Calculations on Ti3Se4 (space group P63/m) (pH: 7) with a Pourbaix diagram (r2SCAN, with tabulated energies of ions and oxides) yield a driving force to decompose in water at pH 7 and 0 V of 0.83 eV per atom, a share of its atoms other than O and H that dissolve or leave as gas at pH 7 and 0 V of 57 % and a volume of the solids with oxygen that it turns into at pH 7 and 0 V, over its own of 0.6.
With a Pourbaix diagram (r2SCAN, with tabulated energies of ions and oxides), we obtain for cubic MoZn₇ (space group #225) (pH: 7) a driving force to decompose in water at pH 7 and 0 V of 0.98 eV per atom, a share of its atoms other than O and H that dissolve or leave as gas at pH 7 and 0 V of 79 % and a volume of the solids with oxygen that it turns into at pH 7 and 0 V, over its own of 0.4.